First-principles data

When LaPd5Ag2 (No. 139) is calculated with MACE-MPA-0 (machine-learned potential), the formation energy is -0.41 eV/atom.

When Hf3Cr3As2P (No. 174) is calculated with r2SCAN meta-GGA, the formation energy is -0.66 eV/atom.

When TiMo2SiC4 (P3m1) is calculated with DFT (PBEsol), the formation energy is 0.19 eV/atom.

We ran rMS-RPBEl on Cs4BaSrCd2As4 (No. 121) and found that its formation energy is -0.59 eV/atom.

When ZnIn2SnSb4 (I-42m) is calculated with r2SCAN meta-GGA, the formation energy is -0.17 eV/atom.

Measurements on MgPt3 (Pm-3m) find a formation enthalpy of -178 kJ/mol, or -0.4612 eV/atom (powder, 298 K, solution calorimetry in tin). When MgPt3 (No. 65) is calculated with BEEF-vdW (remark: doubtful: it includes the strain energy of another functional's geometry), the formation energy is -0.51 eV/atom.

When La6SbTe3S2 (No. 12) is calculated with BEEF-vdW (remark: doubtful: it includes the strain energy of another functional's geometry), the formation energy is -1.72 eV/atom.

We ran DFT (PBEsol) on RbCrCl3 (No. 15) (remark: not the ground state) and found that its formation energy is -1.39 eV/atom.

When VCr3 (No. 63) is calculated with r2SCAN+rVV10, the formation energy is 0.11 eV/atom.

We ran PET-OMAD-S (machine-learned potential) on Hf4SbAsP2 (No. 187) and found that its formation energy is -1.17 eV/atom.

When MoPd3Se8 (No. 148) is calculated with r2SCAN meta-GGA (remark: doubtful: a missing or small moment may come from starting with too little spin, or none), the formation energy is -0.31 eV/atom.

When CoPt3Ni2Cu2Al8 (No. 107) is calculated with MACE-MPA-0 (machine-learned potential), the formation energy is -0.65 eV/atom.